Calculated properties

vacancy-ordered double perovskite Cs2WCl6; PW91; electronic DOS in a window of about ±0.2 eV centered on the Fermi energy: 1.471 states/eV per atom
orthorhombic Pd2NiSi6 (space group Immm); LDA; mass per unit volume: 5.520 g cm⁻³; mean NN distance: 2.365 Å; lattice parameter a: 3.919 Å; b-axis lattice constant: 5.723 Å; unit-cell parameter c: 11.80 Å; mean distance d_avg of the 8 nearest atoms from the Pd site: 2.475 Å
monoclinic Cd4Zn4STe7 (space group Cm), +2% biaxial strain in the (100) plane; Stillinger-Weber (force field); elastic strain energy: 5.994 meV/atom; average in-plane normal stress (+ tensile, − compressive): 1.603 GPa
rhombohedral ScLuSe3 (space group R-3c); PBE; average volume per atom: 27.2 Å^3/atom
rhombohedral Ca2SeTe (space group R-3m), -2% biaxial strain in the (10-10) plane; PBE; unit-cell parameter c: 21.05 Å; mass per unit volume: 4.139 g cm⁻³; mean NN distance: 3.019 Å; minimum first-shell distance around Ca: 2.983 Å; largest Ca–ligand distance in the first coordination shell: 3.148 Å; lattice strain Δd/d0 of the (10-10) planes: 1.404 %
TiO2-II (space group Pbcn); PBEsol; lattice parameter a: 4.541 Å; b-axis lattice constant: 5.498 Å; unit-cell parameter c: 4.886 Å; mass per unit volume: 4.349 g cm⁻³; mean NN distance: 1.871 Å; minimum first-shell distance around O: 1.871 Å [lab value: a = 4.531, b = 5.501, c = 4.906 Å (powder, on the paper's own axes), density 4.33 g/cm³ (columbite TiO2-II)]
tetragonal LaCrAsS (space group P4/nmm); PBEsol; average volume per atom: 21.8 Å^3/atom
orthorhombic Ag2CuIn (space group Pmm2); PBEsol; average volume per atom: 16.5 Å^3/atom
monoclinic TaNb3Se6 (space group Pm), +2% biaxial strain in the (001) plane; PW91+SOC; electronic DOS in a window of about ±0.2 eV centered on the Fermi energy: 0.449 states/eV per atom
rhombohedral Zr2TaNb2N5 (space group R3m); PBE (remark: doubtful: it includes the strain energy of another functional's geometry); E_f: -1.36 eV atom⁻¹
trigonal Ga8As7P (space group P3m1), -0.8% biaxial strain in the (0001) plane; LDA; average volume per atom: 21.5 Å^3/atom
In2PAs (space group P-4m2), +0.75% biaxial strain in the (001) plane; LDA (remark: without LO-TO splitting); top zone-centre optical mode: 300 cm^-1
trigonal ZrSeTe (space group P3m1); rev-vdW-DF2; average volume per atom: 27.6 Å^3/atom
ZrO2 (space group P42/nmc); PBEsol; single-crystal elastic constant C33: 311.5 GPa; single-crystal elastic constant C44: 34.14 GPa; Hill-averaged Poisson ratio: 0.322; longitudinal wave speed cL in a polycrystal: 6.904 km/s; S-wave velocity of the polycrystalline material: 3.535 km/s; Debye temperature from elastic constants: 528.6 K [lab value: Poisson's ratio 0.31 (tetragonal, TZP ceramic); ZrO2 (phase not stated): longitudinal speed of sound 7020 m/s, or 7.02 km/s (ceramic, sample density 5.70 g/cm3), transverse speed of sound 3660 m/s, or 3.66 km/s (ceramic, sample density 5.70 g/cm3)]
hexagonal NiFe (space group P-6m2), -1.6% uniaxial strain along [1-100]; SevenNet-l3i5 (machine-learned potential); elastic strain energy: 0.846 meV/atom; uniaxial stress (+ tensile, − compressive): -1.435 GPa
cubic CsBiO3 (space group Pm-3m); PET-OMAD-S (machine-learned potential); frequency of the lowest Γ-point optical mode (negative values denote imaginary frequencies): 90.48 cm^-1
KLaIrO4 (space group I4mm); r2SCAN+rVV10; electronic DOS in a window of about ±0.2 eV centered on the Fermi energy: 0.517 states/eV per atom
orthorhombic VTaO4 (space group Cmmm); PBE; lattice parameter a: 6.617 Å; b-axis lattice constant: 6.742 Å; unit-cell parameter c: 3.036 Å; mass per unit volume: 7.255 g cm⁻³; mean NN distance: 2.003 Å
alpha-PbO2-type SnO2 (space group Pbcn); PBEsol; Debye temperature from elastic constants: 497.5 K [lab value: SnO2 (P42/mnm): Debye temperature 570 K]
B2 RuSi, on the lattice of RuAl; PBEsol; G_VRH: 83.05 GPa; E_VRH: 218.8 GPa; single-crystal elastic constant C11: 418.6 GPa; single-crystal elastic constant C12: 89.97 GPa; single-crystal elastic constant C44: 50.62 GPa
wurtzite CdSe (space group P6_3mc); r2SCAN; calculated bandgap: 1.09 eV [lab value: band gap 1.74 eV (300 K)]
CsAsI4 (space group Cmmm), on the lattice of CsScI4; PBEsol; calculated smallest direct gap: 1.003 eV
cubic Sr2SnZrO6 (space group Fm-3m); HSE06@PBE; calculated smallest direct gap: 5.939 eV
trigonal In3GaSe3S (space group P3m1); HSE06@PBE; calculated smallest direct gap: 1.114 eV